Simulation summary

Compound & Space group & System & Method & Result & experimental value \\
\hline
Au2CuGe4 & R-3m, rhombohedral & - & HISS & calculated bandgap energy 0.00 eV & - \\
LuInOSe2 & P4/nmm, tetragonal & - & DFT-r2SCAN & CBM effective mass 0.17 m₀ & - \\
MgGeP2 & I-42d, tetragonal & under an applied pressure of 6 GPa & DFT-HSE06 & calculated bandgap energy 1.87 eV & MgGeP2 (sphalerite, F-43m) at ambient pressure: band gap 2.0 eV \\
α-cristobalite GeO2 & - & [100] axis strained by +2%, remaining dimensions unchanged & DFT-HSE06 & calculated bandgap energy 5.53 eV & unstrained GeO2 (rutile, P42/mnm): band gap 4.68 eV \\
RbGdTe2 & R-3m & on the lattice of RbCeTe2 & DFT-HSE06 & calculated bandgap energy 1.92 eV & - \\
Au3Cu7 & C2/m, monoclinic & +1.2% strain applied along the [100] axis & EAM (force field) & atomic volume 13.2 Å3/atom & - \\
HgCu5 & P-62m, hexagonal & - & PBEsol+D3(BJ) & near-Fermi-level density of states (DOS, window half-width ≈ 0.2 eV) 0.288 states/eV per atom & - \\
CdB2O4 & I4/m, tetragonal & - & DFT-r2SCAN & harmonic mean of the directional hole effective masses 1.502 m₀ & - \\
PbGeAs2 & I-42d & - & DFT-r2SCAN & lattice parameter a 6.997 Å; c-axis length 8.676 Å; density 6.719 g/cm3; average distance from each atom to its closest neighbor 2.577 Å & - \\
Mn4GaGe3 & R3, rhombohedral & - & DFT-PBEsol & lattice parameter a 6.566 Å; c-axis length 8.216 Å; density 8.240 g/cm3; average distance from each atom to its closest neighbor 2.382 Å; shortest Ge–neighbor distance in the first coordination shell 2.366 Å; longest Ge bond length in the first coordination shell 2.920 Å & - \\
NbRh & Cmmm & - & DFT-HSE06 & near-Fermi-level density of states (DOS, window half-width ≈ 0.2 eV) 0.647 states/eV per atom; mean Fermi speed 5.342 10⁵ m/s & - \\
Os2Sb2TeS & P-1, triclinic & -3.6% strain applied along the [010] axis & DFT-r2SCAN & lattice parameter a 6.436 Å; lattice parameter b 6.243 Å; c-axis length 6.505 Å; density 10.71 g/cm3; average distance from each atom to its closest neighbor 2.496 Å; shortest Os–neighbor distance in the first coordination shell 2.349 Å & - \\
W3NbS2Se4Te2 & P3m1, trigonal & - & rev-vdW-DF2 & atomic volume 21.3 Å3/atom & - \\
C6H16O14 & P-1, triclinic & - & HSE06+D3(BJ) & calculated minimum direct band gap 7.017 eV; harmonic mean of the directional hole effective masses 1.701 m₀ & - \\
Sc2MoO6 & I-42m, tetragonal & - & PET-OMat-S (machine-learned potential) & atomic volume 12.4 Å3/atom & - \\
CS2 & Cmce & at 2 GPa & DFT (LDA) & enthalpy with the P42/mnm phase taken as zero -27.96 meV per atom & - \\
NbCoNiAl & P42/mmc, tetragonal & - & DFT-PBEsol & density 7.658 g/cm3; average distance from each atom to its closest neighbor 2.557 Å & - \\
Zr2CrWTa4C8 & P-1 & - & vdW-DF-C09 & near-Fermi-level density of states (DOS, window half-width ≈ 0.4 eV) 0.349 states/eV per atom; spin polarization near EF 0.66 %; largest single-site spin moment (m_max) 1.891 μB & - \\
orthorhombic tridymite (SiO2) & C2221, orthorhombic & -2% strain applied along the [100] axis & DFT-PBEsol & lattice parameter a 4.902 Å; lattice parameter b 8.882 Å; c-axis length 8.247 Å; density 2.223 g/cm3; average distance from each atom to its closest neighbor 1.615 Å; shortest Si–neighbor distance in the first coordination shell 1.610 Å & SiO2 (C2221): a = 5.034, b = 8.755, c = 8.212 Å (diffraction, on the paper's own axes); unstrained SiO2 (α-tridymite, C2221): density 2.26 g/cm³ (natural mineral) \\
La2PdNiPb2 & P-6m2, hexagonal & - & DFT-PBEsol & compression modulus 73 GPa & - \\
Ir7Ni2 & P-31m & on the lattice of Co7Ni2 & r2SCAN+rVV10 & calculated bandgap energy 0.00 eV & - \\
FeCo2PtN & P4/mmm & at 3 GPa & DFT-PBEsol & atomic volume 10.6 Å3/atom & - \\
Ti3WAlCo & Amm2, orthorhombic & - & DFT-PBEsol & ΔHf -0.25 eV per atom & - \\
Ni7Cu2 & P-62m & - & DFT (LDA) & near-Fermi-level density of states (DOS, window half-width ≈ 0.2 eV) 1.666 states/eV per atom; spin polarization near EF -72.61 %; largest single-site spin moment (m_max) 0.640 μB & - \\